DFT results

We ran DFT-PBEsol on YAu2 intermetallic (P6/mmm) (at 3 GPa) and found that its length of lattice vector a is 4.650 Å, its lattice constant c is 3.223 Å, its ρ is 13.28 g/cm3, its mean distance to the closest neighbouring atom is 2.834 Å and its average distance from the Y site to its 14 nearest neighbors is 3.145 Å. When Sn2SbVO6 (Amm2) is calculated with r2SCAN+rVV10 (remark: doubtful), the hole conductivity effective mass (directional harmonic mean) is 0.521 m_0. We ran DFT-r2SCAN on AuInSn intermetallic (Amm2) and found that its V/N is 24 Å³/atom. We ran WC on cubic BaZrO3 (Pm-3m) and found that its calculated energy gap is 3.1 eV. As measured, it has a band gap of 5.02 eV (powder, diffuse reflectance).